{"compound": "scheelite-type SrMoO4", "space_group": "I41/a, tetragonal", "system": "titanium replacing molybdenum (TiMo), 1 in every 4 substituted", "method": "r2SCAN+D3(BJ)-ATM", "total spin magnetic moment of the cell [μB]": 2, "maximum local spin moment [μB]": 0.693}
{"compound": "pyrite-type RuS2", "method": "MACE-MPA-0 (machine-learned potential)", "volume [Å³/atom]": 15.3, "measured": "volume 14.72 Å³/atom (diffraction)"}
{"compound": "YSc3In3N7", "space_group": "Cm", "system": "neutral In vacancy (site 1 of 3), 42-atom cell", "method": "GGA-PBEsol", "remark": "doubtful: the moment doesn't fit the electron count, so bands are partly filled on this k-mesh", "calculated widest DOS gap near the Fermi level EF [eV]": 1.481, "calculated occupied-unoccupied gap [eV]": 0.000}
{"compound": "rhombohedral intermetallic Mg3Y2Cu", "space_group": "R-3m, rhombohedral", "method": "SG4", "D(E) averaged from about 0.4 eV below to about 0.4 eV above EF [states/eV per atom]": 0.947}
{"compound": "rocksalt SrPo", "method": "GGA-PBEsol", "volume [Å³/atom]": 38.6, "measured": "volume 39.23 Å³/atom (diffraction)"}
{"compound": "orthorhombic molybdenum nickel phosphide (MoNiP)", "space_group": "Pnma, orthorhombic", "system": "(010) surface, 10.9-Å-thick slab", "method": "GGA-PBEsol", "calculated E_gap [eV]": 0.00, "measured": "bulk MoNiP (Fe2P type, P-62m): band gap 0 eV (a metal, no gap)"}
{"compound": "chalcopyrite CuAlS2", "system": "titanium replacing copper (TiCu), 1 in every 8 substituted", "method": "HLE16", "total spin magnetic moment of the cell [μB]": 3, "maximum local spin moment [μB]": 2.148}
{"compound": "hexagonal cobalt silicide (Co3Si)", "space_group": "P63/mmc, hexagonal", "system": "rhenium replacing cobalt (ReCo), 1 in every 18 substituted", "method": "mBEEF", "D(E) averaged from about 0.4 eV below to about 0.4 eV above EF [states/eV per atom]": 0.907}
{"compound": "Sr2CuO3", "space_group": "Immm", "system": "Se substituting for O (next to 2 Cu), 1 in 15", "method": "r²SCAN", "substitutional energy [eV]": 3.96}
{"compound": "monoclinic magnesium mercury zinc telluride (MgHgZnTe3)", "space_group": "Cm, monoclinic", "method": "GGA-PBEsol", "lowest Γ-point phonon frequency excluding acoustic modes (imaginary reported as negative) [cm^-1]": 30.13}
{"compound": "ilmenite FeTiO3", "space_group": "R-3", "method": "GGA-PBEsol", "589 nm reflectivity [%]": 27.20, "refractive index at 589 nm": 2.870, "k (589 nm)": 0.891, "refractive index at 193 nm": 1.928, "k (193 nm)": 1.202, "measured": "refractive index 2.7 (ilmenite, at 589 nm, in the basal plane)"}
{"compound": "K6AsBi", "space_group": "P-6m2", "system": "(11-20) surface, 14.9 Å film", "method": "r²SCAN", "average nearest-neighbour interatomic distance [Å]": 3.402, "height difference between the highest and lowest nuclei in the film [Å]": 12.95, "min. internuclear distance [Å]": 3.222}
{"compound": "tetragonal barium cobalt zinc nitride (Ba2CoZnN)", "space_group": "P4/mmm, tetragonal", "system": "gallium replacing cobalt (GaCo), 1 in every 6 substituted", "method": "r²SCAN", "length of lattice vector a [Å]": 5.737, "c lattice constant [Å]": 3.757, "average nearest-neighbor distance at the 2-coordinate dopant site [Å]": 2.532, "volumetric strain based on volume per atom [%]": 4.502}
{"compound": "Mg2InPN4", "space_group": "Pmn21", "system": "Hg substituting for In, 1 in 8", "method": "GGA-PBEsol", "calculated widest DOS gap near the Fermi level EF [eV]": 1.786, "calculated occupied-unoccupied gap [eV]": 0.000}
{"compound": "HfV2O6", "space_group": "C2/m", "system": "(110) surface, 9.7 Å film", "method": "MACE-MPA-0 (machine-learned potential)", "surface formation energy [J/m²]": 0.74}
{"compound": "Y2ScZn", "space_group": "P4mm", "system": "(110) surface, 7.3 Å film", "method": "HISS", "calculated E_gap [eV]": 0.00}